Computed values

[r²SCAN] Sr3Zn2Ga4 (P-3m1): heat of formation = -0.47 eV atom⁻¹
[PBE] BaGd2PtO5 (P4/mbm): calculated density = 9.13 g/cm³, E_compound − E_competing phases = 19 meV per atom, cohesive energy Ec = 6.01 eV atom⁻¹
[HSE06] CsLuO2 (R-3m): calculated minimum direct band gap = 4.11 eV, calculated density = 7.95 g/cm³, E_compound − E_competing phases = 15 meV per atom; vs observed: CsLuO2 (phase not stated): density 7.8 g/cm³
[r²SCAN] Zn2Si2BN5 (C2): heat of formation = -0.90 eV atom⁻¹
[r²SCAN+rVV10] KCrBr3 (P-1): maximum atomic magnetic moment μ_max = 3.53 Bohr magnetons, saturation magnetisation μ_0M_s = 0.00 T, E(lowest non-FM order) − E(FM) = -6.3 meV per magnetic atom
[r²SCAN] NaAgCu2Se2 (P4/nmm): heat of formation = -0.41 eV atom⁻¹
[r²SCAN+rVV10] CaIn2Te2I2 (P3m1): calculated density = 4.90 g/cm³, E_compound − E_competing phases = 7 meV per atom, cohesive energy Ec = 3.24 eV atom⁻¹
[r²SCAN] ZrMnRh2 (Fm-3m): net magnetic moment μ = 1.22 Bohr magnetons per atom
[r²SCAN+rVV10] EuBi2O4 (R-3m) (remark: the magnetic order is undecided): maximum atomic magnetic moment μ_max = 6.32 Bohr magnetons, saturation magnetisation μ_0M_s = 0.00 T, magnitude of the spin polarization at the Fermi level = 0.0 %, E(lowest non-FM order) − E(FM) = -1 meV per magnetic atom
[LDA] NbMnAs (Pnma): volume = 13.7 Å³/atom
[r²SCAN] NaTaO3 (sodium tantalate) (R-3c): volume = 11.8 Å³/atom; vs observed: NaTaO3 (Pnma): volume 11.74 Å³/atom (diffraction)
[r²SCAN+U] gamma-iron orthosilicate: spin polarisation of the current along its most favourable direction = 0.0 %, max. AM spin splitting = 0.00 eV, average altermagnetic spin splitting = 0.000 eV